crystal  space group  system  theory  result  measured
CdRbAs  P63/mmc  -  r2SCAN meta-GGA  ε_elec from r2SCAN 11.83  -
Al2(HPO4)(H2PO4)(PO4)  P1  -  DD-r²SCANH  computed energy band gap 10.62 eV  -
orthorhombic perovskite ScLaO3  -  -  r²SCAN+U  volumetric mass density 5.78 g/cm³  density 5.786 g/cm³ (perovskite, from unit-cell volume)
HfCaS2  P63/mmc  -  r2SCAN meta-GGA  V/N 19.2 Å3/atom  -
stibioclaudetite (SbAsO3)  -  -  r²SCAN+rVV10  V/N 15.9 Å3/atom  volume 16.33 Å³/atom (diffraction)
Fe2Cu2Sr4O9  C2/m  -  r²SCAN+rVV10  formation energy per atom -2.17 eV per atom  -
InAuP2  C2221  -  HSE06 hybrid DFT  computed energy band gap 2.25 eV  -
FeCsF4  P-62m  -  r²SCAN+U  volumetric mass density 4.16 g/cm³; energy above the convex hull of competing phases -21 meV atom⁻¹  -
FePb2KO6  Pm  -  r²SCAN+U  volumetric mass density 5.65 g/cm³; energy above the convex hull of competing phases 90 meV atom⁻¹  -
HfNi3H4  P63mc  -  r2SCAN meta-GGA  net magnetization 0.00 Bohr magnetons per atom  -
MnCoPN3  Cc  element: Co  r²SCAN+U+V (U and V by linear response)  maximum local magnetic moment (r2SCAN+U+V) 4.02 Bohr magnetons  -
CuY2KSe4  Cmcm  -  r²SCAN+rVV10  net magnetization 0.00 Bohr magnetons per atom  -